First-principles data

Within DFT (r2SCAN), LiPt2Be2 in I4/mmm is found to have a formation energy of -0.51 eV per atom.
Mg8Cu2AgIn3 in P4/mmm was studied in DFT (r2SCAN), where its formation energy equals -0.11 eV per atom.
Within hybrid DFT (HSE06), Be2PN3 in Cmc21 is found to have a formation energy of -1.10 eV per atom.
BaBi3O4SeBr in P4/nmm was studied in DFT (r2SCAN), where its formation energy equals -1.55 eV per atom.
Ca4Mn3O3(BO3)3(CO3) in P6_3 was studied in r2SCAN+U, where its formation energy equals -2.72 eV per atom.
Within r2SCAN+rVV10, LiCuGa2 in Fm-3m is found to have a formation energy of -0.19 eV per atom.
Within r2SCAN+U, K5Ni2O4F in I4/mmm is found to have a formation energy of -1.56 eV per atom.
BaPbSe2 in I4_1/amd was studied in r2SCAN+rVV10, where its formation energy equals -1.51 eV per atom.
PdTe2 in Pnma was studied in DFT (PBEsol), where its formation energy equals -0.34 eV per atom. As measured, PdTe2 (P-3m1) has a formation enthalpy of -75.75 kJ/mol (298.15 K, solution calorimetry).
LaScTe6 in Pmmn was studied in r2SCAN+rVV10, where its formation energy equals -1.03 eV per atom.
beta-ReO2 was studied in DFT-LDA, where its formation energy equals -1.88 eV per atom. Experiment gives it a formation enthalpy of -445.2 kJ/mol, or -1.538 eV per atom (at 298 K, by a solid-electrolyte electrochemical cell).
LiGa3Sb2S2 in P-4m2 was studied in DFT (r2SCAN), where its formation energy equals -0.61 eV per atom.
Within DFT (r2SCAN), Ba3HfTi2O9 in P-3m1 is found to have a formation energy of -3.48 eV per atom.
La3NiIr2P3 in I4_1md was studied in revTPSS, where its formation energy equals -1.14 eV per atom.
Within DFT (r2SCAN), SrNd3Ti4O12 in Pm is found to have a formation energy of -3.47 eV per atom.
Within DFT (r2SCAN), Fe4Co3Ni in Im-3m is found to have a formation energy of -0.15 eV per atom.